r2SCAN run on NaBa4B3N6 [No. 229], Sr_Ba, substituted fraction x = 1/16 finished: unit-cell parameter a = 7.890 angstrom, average distance from the impurity site to the 6 nearest atoms = 2.751 angstrom, volume change per atom = -0.858 %
rMGGAC run on HfGeSiN4 [Cm], neutral Ge-on-Si antisite (3-fold site), 28-atom cell finished: theoretical maximum bandgap in the neighbourhood of the Fermi energy = 2.098 eV, theoretical gap between the highest occupied and lowest unoccupied levels = 2.098 eV
LDA run on CdO [No. 140] finished: formation energy = -1.04 eV per atom; vs lab value: CdO (Fm-3m): formation enthalpy -258.4 kJ/mol (298 K, Kubaschewski thermochemical tables)
LDA run on Cs2RbScF6 [Fm-3m] (remark: doubtful: the cell and its end members may not have kept one structure) finished: enthalpy of mixing ΔH_mix from the Fm-3m end members Cs3ScF6 and Rb3ScF6 = -50.79 meV atom⁻¹